Simulation summary

Formula  Space group  Case  Method  Volume [Å³ per atom]  lab value
TaZn2  P63/mmc  +1% biaxial strain in the (0001) plane  DFT (PBE)  15.2  -
Zr2Mn3Fe9As7  P-6  -  DFT (PBE)  13.5  -
Pb2Sn4S3Se3  Pm  -  DFT-LDA  24.8  -
ordered Cd₀.₅Zn₀.₅S₀.₇₅Se₀.₂₅  #156  -  SCAN  23.0  -
hcp Fe  -  -  DFT (PBE)  10.2  Fe (Im-3m): volume 11.64 Å³/atom (10 K, diffraction)
MoNbSe₄  #187  -  PBE+D3(BJ)  20.4  -
FeNiW₂O₈  #12  -  PBE+U  13.3  -
HfPtS₄  #10  +3% equibiaxial strain in (100)  rVV10  21.7  -
Co₂Ni₂Cu  #160  +0.75% equibiaxial strain in (0001)  DFT-LDA  10.3  -
GaBAs₂  #160  -  DFT (PBEsol)  18.2  -
Fe₂PtPd  #65  at 2 gigapascals  PET-OMat-S (machine-learned potential)  12.8  -
HfZrN2  P-6m2  +1.2% uniaxial strain along [0001]  PET-MAD-S 1.6 (machine-learned potential)  11.9  -